Calculated properties

At the DFT (PBEsol) level, Pt$_{6}$BiSb (space group I4mm, tetragonal) (remark: doubtful) shows a density of electronic states g(E) within roughly 0.2 eV on either side of the Fermi level of 0.245 states/eV per atom.
According to MACE-MPA-0 (machine-learned potential), PbSiC$_{2}$ (space group P3m1, trigonal) has a ΔE$_{f}$ of 0.79 eV/atom.
According to PW91, Co$_{3}$RuGeSi$_{3}$ (space group R3, rhombohedral) has a density of electronic states g(E) within roughly 0.2 eV on either side of the Fermi level of 0.570 states/eV per atom, a spin polarization near the Fermi level of -54.00 % and a highest spin magnetic moment among all atomic sites of 0.307 Bohr magnetons.
At the DFT (PBEsol) level, YScGaN3 (space group P3m1) (-2.4% biaxial strain in the (0001) plane) shows a computed electronic band gap of 0.63 eV.
According to DFT (PBEsol), TeMoO$_{6}$ (space group P4/mmm, tetragonal) has a volume per atom of 13.6 Å3/atom.
At the DFT (PBE) level, AuGaSe2 (space group P3m1) (at 3 GPa) shows a density of electronic states g(E) within roughly 0.2 eV on either side of the Fermi level of 0.297 states/eV per atom.
According to WC, Cs$_{2}$YAgF$_{6}$ (space group Fm-3m, cubic) has a computed electronic band gap of 3.27 eV.
According to CHGNet 0.3.0 (machine-learned potential), cubic KNbO$_{3}$ (biaxial ε$_{∥}$ = +1.5%, (001) plane) has a volume per atom of 13.7 Å3/atom. Experimentally, unstrained KNbO3 (P4mm) has a volume of 12.98 Å³/atom (diffraction).
According to rSCAN, Al$_{4}$P$_{3}$As (space group Amm2, orthorhombic) has a m$_{h}$* (harmonic average over directions) of 0.351 m0.
At the DFT (r2SCAN) level, TiSn$_{3}$S$_{3}$Se$_{5}$ (space group P3m1, trigonal) (biaxial ε$_{∥}$ = +1%, (0001) plane) shows a computed electronic band gap of 0.43 eV.
At the DFT (PBEsol) level, MoGaAs (space group I4mm) (+1.6% biaxial strain in the (110) plane, other dimensions held) shows a computed electronic band gap of 0.00 eV.
According to EAM (force field), W$_{2}$CoNi (space group Fm-3m, cubic) (pressure: 6 GPa) has a volume per atom of 13.4 Å3/atom.
At the DFT (PBE) level, Zr$_{2}$Ni (space group I4/mcm, tetragonal) (remark: doubtful: it includes the strain energy of another functional's geometry) shows a ΔE$_{f}$ of -0.34 eV/atom. In the lab, it shows a formation enthalpy of -0.3234 eV/atom (298 K, direct synthesis calorimetry).
At the vdW-DF-cx level, CuMnO$_{2}$ (space group P-1, triclinic) shows a volume per atom of 11.1 Å3/atom. As measured, CuMnO2 (C2/m) has a volume of 11.38 Å³/atom (diffraction).
At the GFN1-xTB (tight binding) level, Mo4SSe7 (space group Pm) (+2.4% uniaxial strain along [100], other dimensions held) (remark: doubtful: it relaxed to a cell whose proportions differ from the given one's by over 8%) shows a computed electronic band gap of 0.81 eV.
At the DFT (PBEsol) level, YTaO$_{4}$ (space group Pmn2$_{1}$, orthorhombic) (remark: without LO-TO splitting) shows an ω$_{max}$(Γ) of 953 1/cm. As measured, YTaO4 (M fergusonite (monoclinic)) has a highest zone-centre phonon of 825 cm⁻¹ (Raman-active modes only, Raman spectroscopy).